First-principles data

tetragonal perovskite BaO₃Ti, at 8 gigapascals by optB88-vdW (remark: without LO-TO splitting) → highest phonon wavenumber at q = 0 (without LO–TO splitting) 505 cm-1; vs experimental value: BaO3Ti (P4mm) at ambient pressure: highest zone-centre phonon 519 cm⁻¹ (polycrystal, Raman)
In3P2As (space group I-4m2) by GFN1-xTB (tight binding) (remark: without LO-TO splitting) → highest phonon wavenumber at q = 0 (without LO–TO splitting) 339 cm-1